| compound | space group | experiment | method | remark | result |
|---|---|---|---|---|---|
| Sm2O3 | R-3c | Sm2O3 (phase not stated): band gap = 5.0 eV | HSE06 | 4f levels left out | calculated E_g 5.5 eV |
| CuPS | Cc | - | HSEsol | - | calculated minimum direct band gap 2.04 eV; mass density 4.15 g/cc |
| VFe | P4mm | VFe (Pm-3m): ordered moment = 0.91 μB (for Fe, ordered alloy, average Fe moment); VFe (Pm-3m): net moment = 0.41 μB/atom (roughly) | r2SCAN | - | largest site-resolved magnetic moment 2.62 Bohr magnetons; magnetic polarization J 0.00 T; magnitude of the spin polarization at the Fermi level 0.0 % |
| Mn2O3(OH) | Pc | - | r2SCAN+U | - | magnetic moment 1.0 μB/atom |
| Y2GeI2 | #166 | - | PBE | - | volume 36 Å³ per atom |
| KBaFe4O8 | #146 | - | r2SCAN | - | E_form -1.9 eV per atom |
| Cs3Y2Br9 | #164 | - | HSE06 | - | calculated E_g 4.8 eV |
| VRe | #221 | - | PBE | - | shear modulus 141 GPa; Young's modulus E 363 GPa |
| Ca2FeO4 | #14 | - | r2SCAN+U | the magnetic order is undecided | largest site-resolved magnetic moment 3.37 Bohr magnetons; magnetic polarization J 0.56 T; magnetic energy difference ΔE = E_other − E_FM (lowest-energy other order) 0.0 meV per magnetic atom |
| Fe2GeSe4 | #111 | Fe2GeSe4 (orthorhombic, Pnma): density = 5.42 g/cm³ (X-ray density) | r2SCAN | - | mass density 4.97 g/cc; decomposition energy ΔE_d (compound minus competing phases) 21 meV per atom; atomization energy per atom 3.68 eV per atom; Fermi-level density of states 0.03 per eV per atom |
| L10 CoNi | - | - | r2SCAN | - | E_form 0.0 eV per atom |
| La5Ge3 | #12 | - | r2SCAN+rVV10 | - | volume 30 Å³ per atom |
| NaB2CO5 | P1 | - | r2SCAN | - | ε_∞ (r2SCAN) 2.00 |
| LiGeReO6 | #149 | - | HSE06 | - | calculated minimum direct band gap 2.86 eV |
| Cu2HfTe3 | C2/m | - | r2SCAN+rVV10 | - | calculated E_g 0.0 eV |
| Nb3TeBr4Cl3 | #156 | - | r2SCAN+rVV10 | - | mass density 4.80 g/cc; decomposition energy ΔE_d (compound minus competing phases) 2 meV per atom; atomization energy per atom 4.25 eV per atom |
| Mn2NiGe | P4/mmm | - | r2SCAN | - | largest site-resolved magnetic moment 3.60 Bohr magnetons; magnetic polarization J 0.00 T; magnitude of the spin polarization at the Fermi level 0.0 %; magnetic energy difference ΔE = E_other − E_FM (lowest-energy other order) -84.8 meV per magnetic atom |
| AcBr3 | #148 | AcBr3 (P63/m): density = 5.85 g/cm³ (printed as specific gravity) | r2SCAN+D4 | - | mass density 4.47 g/cc; decomposition energy ΔE_d (compound minus competing phases) 171 meV per atom |
| CdI2-type SiS2 | #164 | SiS2 (I-42d): volume = 21.34 Å³/atom (diffraction) | r2SCAN+rVV10 | - | volume 18 Å³ per atom |
| Be2C | Fm-3m | volume = 6.77 Å³/atom (diffraction) | PBE | - | volume 7 Å³ per atom |
| Na2WCl6 | #14 | - | r2SCAN+rVV10 | - | E_form -1.6 eV per atom |
| MgPtSi | #62 | - | r2SCAN | - | mass density 8.58 g/cc; Fermi-level density of states 0.28 per eV per atom |
| ScAlO3 perovskite | Pnma | - | DD-r2SCANH | - | calculated E_g 7.7 eV |
| B2 EuCd | - | - | r2SCAN | - | E_form -0.4 eV per atom |